DFT-LDA predicts that a neutral Pb vacancy in tetragonal lead(II) titanate (PbTiO3) in P4mm (30-atom cell) has a theoretical largest energy gap near the Fermi level of 0.813 eV and a theoretical electronic gap between occupied and empty levels of 0.480 eV. hybrid DFT (HSE06) gives a neutral Bi-on-Sb antisite in a sheet of BiSbSeTe2 (20-atom cell) a theoretical largest energy gap near the Fermi level of 1.139 eV and a theoretical electronic gap between occupied and empty levels of 1.139 eV. DFT (PBEsol) gives Cd substituting for Al (6-fold site) in InGaAl2O6 in Cm (1 in 6) a theoretical largest energy gap near the Fermi level of 2.305 eV and a theoretical electronic gap between occupied and empty levels of 0.000 eV. HSE06@PBE gives S substituting for Se in Cd2SeTe in R3m (1 in 7) a theoretical largest energy gap near the Fermi level of 0.894 eV and a theoretical electronic gap between occupied and empty levels of 0.894 eV. PBE+D3(BJ) gives 2H-tungsten(IV) sulfide (under +4.5% of biaxial strain in the (0001) plane) a theoretical largest energy gap near the Fermi level of 0.403 eV and a theoretical electronic gap between occupied and empty levels of 0.403 eV. Experiment gives unstrained WS2 (P63/mmc) a band gap of 1.4 eV (indirect, bulk). DFT-LDA predicts that a neutral I vacancy in a sheet of MgI2 (36-atom cell) (remark: doubtful: a missing or small moment may come from starting with too little spin, or none) has a theoretical largest energy gap near the Fermi level of 2.645 eV and a theoretical electronic gap between occupied and empty levels of 0.000 eV. DFT (PBEsol) gives a neutral Al vacancy in trigonal AlGaN2 in P3m1 (36-atom cell) (remark: doubtful: the moment doesn't fit the electron count, so bands are partly filled on this k-mesh) a theoretical largest energy gap near the Fermi level of 2.387 eV and a theoretical electronic gap between occupied and empty levels of 0.000 eV. HSE06@PBE gives a neutral O interstitial in rutile-type zirconium(IV) oxide (24-atom cell) a theoretical largest energy gap near the Fermi level of 5.632 eV and a theoretical electronic gap between occupied and empty levels of 5.632 eV. When undoped ZrO2 (P21/c) is measured, the band gap is 5.5 eV. DFT (r2SCAN) predicts that substitutional Hf on the Zr site in rhombohedral O6Sn2TiZr in R3m (1 in 4) has a theoretical largest energy gap near the Fermi level of 2.353 eV and a theoretical electronic gap between occupied and empty levels of 2.353 eV. HSE06@PBE predicts that orthorhombic CdGaInO4 in Imma has a theoretical largest energy gap near the Fermi level of 2.424 eV and a theoretical electronic gap between occupied and empty levels of 2.424 eV. r2SCAN0 gives rhombohedral BrCl3Li4 in R-3m a theoretical largest energy gap near the Fermi level of 7.528 eV and a theoretical electronic gap between occupied and empty levels of 7.528 eV. DFT (r2SCAN) gives a neutral K vacancy in KBBF (BBe2F2KO3) in R32 (36-atom cell) a theoretical largest energy gap near the Fermi level of 6.998 eV and a theoretical electronic gap between occupied and empty levels of 0.000 eV. When undoped BBe2F2KO3 (R32) is measured, the optical gap is 8.45 eV (UV absorption edge). DFT (PBEsol) gives substitutional Ga on the Ge site in tetragonal Ge2N4Si in I-42d (1 in 8) a theoretical largest energy gap near the Fermi level of 2.444 eV and a theoretical electronic gap between occupied and empty levels of 0.000 eV. HSE06@PBE predicts that ZnCl2 in P42/nmc has a theoretical largest energy gap near the Fermi level of 5.243 eV and a theoretical electronic gap between occupied and empty levels of 5.243 eV. RPBE gives a neutral Ta vacancy in rhombohedral Li2NbO6Ta in R3 (40-atom cell) a theoretical largest energy gap near the Fermi level of 1.986 eV and a theoretical electronic gap between occupied and empty levels of 0.000 eV. DFT-LDA gives a neutral Te vacancy in trigonal MgS3TeZn3 in P3m1 (32-atom cell) a theoretical largest energy gap near the Fermi level of 0.659 eV and a theoretical electronic gap between occupied and empty levels of 0.659 eV. HSE06@PBE predicts that neutral F in an interstitial position in orthorhombic GeO4Si in C222_1 (24-atom cell) has a theoretical largest energy gap near the Fermi level of 4.925 eV, a theoretical electronic gap between occupied and empty levels of 0.917 eV, a total spin magnetic moment of the cell of 1 Bohr magnetons and a maximum local spin moment of 0.149 Bohr magnetons. DFT (r2SCAN) gives substitutional P on the O site (site 2 of 2) in monoclinic Li2MnO3 (1 in 18) a theoretical largest energy gap near the Fermi level of 0.852 eV and a theoretical electronic gap between occupied and empty levels of 0.852 eV. Experiment gives undoped Li2MnO3 (C2/m) an optical gap of 2.03 eV (roughly, at an unstated temperature, from the optical absorption edge). PBE0@PBE gives a neutral S vacancy in rhombohedral sodium lutetium sulfide (NaLuS2) in R-3m (28-atom cell) a theoretical largest energy gap near the Fermi level of 2.240 eV and a theoretical electronic gap between occupied and empty levels of 1.861 eV. hybrid DFT (HSE06) gives a neutral O vacancy (next to 1 Si) in tetragonal GeO8SiZn4 in I-4 (28-atom cell) a theoretical largest energy gap near the Fermi level of 3.708 eV and a theoretical electronic gap between occupied and empty levels of 3.708 eV. hybrid DFT (HSE06) predicts that substitutional Zr on the Y site (site 1 of 3) in trigonal LaO6Y3 in P3m1 (1 in 12) has a theoretical largest energy gap near the Fermi level of 5.108 eV, a theoretical electronic gap between occupied and empty levels of 0.000 eV and a maximum local spin moment of 0.149 Bohr magnetons. hybrid DFT (HSE06) gives trigonal SSeTe2W2 in P3m1 a theoretical largest energy gap near the Fermi level of 0.930 eV and a theoretical electronic gap between occupied and empty levels of 0.930 eV. optB88-vdW gives rhombohedral C2HfSi in R3m a theoretical largest energy gap near the Fermi level of 1.321 eV and a theoretical electronic gap between occupied and empty levels of 1.321 eV. PBE0 gives V substituting for Ti in SrPbHfTiO6 in I-4 (1 in 4) a theoretical largest energy gap near the Fermi level of 1.905 eV, a theoretical electronic gap between occupied and empty levels of 0.000 eV, a total spin magnetic moment of the cell of 1 Bohr magnetons and a maximum local spin moment of 0.827 Bohr magnetons.